According to HSE06 hybrid DFT, WTiSc (Imma, No. 74) (remark: doubtful: it includes the strain energy of another functional's geometry) has a formation energy of 0.2 eV per atom. According to DFT (PBEsol), GaAg₂SrSi (I4mm, No. 107) has an elastic constant C33 of 119.7 GPa, an elastic constant C44 of 37.36 GPa, a Drude plasma energy (mean over directions) of 5.498 eV, a Drude plasma energy (in the basal plane) of 4.789 eV, a Drude plasma energy (along c) of 6.695 eV and a resistivity times mean free path, ρλ (mean over directions) of 13.67 10⁻¹⁶ Ω m². At the r2SCAN meta-GGA level, CsRbV2N4 (F-43m) shows a lattice constant a of 8.277 Å, a density of 4.407 g/cm³ and a mean distance to the nearest neighbour of 2.201 Å. At the DFT-LDA level, Ga₅CuZr (P4/mmm, No. 123) shows a density of states within about 0.2 eV of the Fermi level of 0.376 states/eV per atom. At the PET-OMat-S (machine-learned potential) level, NbWRu6Si4 (I4/mmm) shows a volume of 14 Å³ per atom. According to LAK, ordered Si₀.₅Sn₀.₅ (P6₃mc, No. 186) (+2% (0001) biaxial strain, out-of-plane dimension fixed) has a calculated band gap of 0.7 eV. According to DFT (PBEsol), MgS (P4₂/mnm, No. 136) has a lowest optical phonon at the zone centre (negative if imaginary) of 41.88 cm⁻¹. At the HSE06 hybrid DFT level, Mn₂As (P4/nmm, No. 129) (at the lattice parameters of Mn₂Sb) shows a density of states within about 0.2 eV of the Fermi level of 0.160 states/eV per atom, a spin polarisation near the Fermi level of -11.07 % and a largest spin moment on one atom of 4.573 μB. When unstrained Mn2As (Cu2Sb (C38) type, P4/nmm) is measured, the ordered moment is 3.7 μB (for Mn, 298 K, A site, neutron diffraction). At the r2SCAN meta-GGA level, Ag₅Sc (P6̄2m, No. 189) shows a formation energy of -0.1 eV per atom. At the HSE06+D3(BJ) level, GaInS₃ (Cmc2₁, No. 36) (remark: without LO-TO splitting) shows a highest zone-center phonon frequency of 407 cm⁻¹. At the PBEsol+DMFT level, Al₄FeMn (P4/mmm, No. 123) shows a largest lasting moment of a d shell in the paramagnet of 1.063 μB, a largest instantaneous moment of a d shell of 2.092 μB and a mass enhancement of the quasiparticles of 2.233. At the r2SCAN meta-GGA level, ordered Cs₀.₅K₁.₅AuSb (Pm, No. 6) (at the lattice parameters of CsK₃Au₂As₂) (remark: doubtful) shows a static dielectric constant of 11. According to r2SCAN meta-GGA, Nb4ZnC2P (P-6m2) has a lattice constant a of 3.238 Å, a lattice constant c of 12.44 Å, a density of 7.232 g/cm³ and a mean distance to the nearest neighbour of 2.320 Å. At the DFT-LDA level, AlNaO₂ (P6₃/mmc, No. 194) shows a mean electron effective mass of 0.35 electron masses. At the r2SCAN+D3(BJ)-ATM level, La4AsPI4 (C2/m) shows a density of states within about 0.2 eV of the Fermi level of 0.361 states/eV per atom. At the DFT-LDA level, ZrSe2 (R-3m) (at 2 GPa) shows a volume of 24 Å³ per atom. According to OFR2, PdPtSi₄ (P4/mmm, No. 123) (at a pressure of 15 GPa) has a calculated band gap of 0.0 eV. At the r2SCAN+D3(BJ) level, SnCu₂Cl₆ (R3, No. 146) shows a lattice constant a of 6.354 Å, a lattice constant c of 17.66 Å, a density of 3.700 g/cm³ and a mean distance to the nearest neighbour of 2.249 Å. According to MN15, Mg₂GeO₄ (Fd3̄m, No. 227) has a volume of 10 Å³ per atom. As measured, it has a volume of 10.01 Å³/atom (diffraction). At the SG4 level, IrAuO₂ (P6₃/mmc, No. 194) shows a bulk modulus of 200 GPa. According to r2SCAN meta-GGA, orthorhombic CuSrO₂ (+3.6% [010]/[001] shear strain) has a lowest optical phonon at the zone centre (negative if imaginary) of 83.64 cm⁻¹. According to MVS, Nb4Si3GeSe4 (I-42m) has a density of states within about 0.4 eV of the Fermi level of 0.395 states/eV per atom. At the DFT (PBEsol) level, ordered Ga₀.₂Al₀.₈As₀.₂Sb₀.₈ (R3m, No. 160) ((0001) in-plane biaxial strain of -3%) shows a strain normal to the (0001) plane of 1.740 %. According to HSE06 hybrid DFT, NaLi2Sb (Fm-3m) has a calculated band gap of 1.2 eV.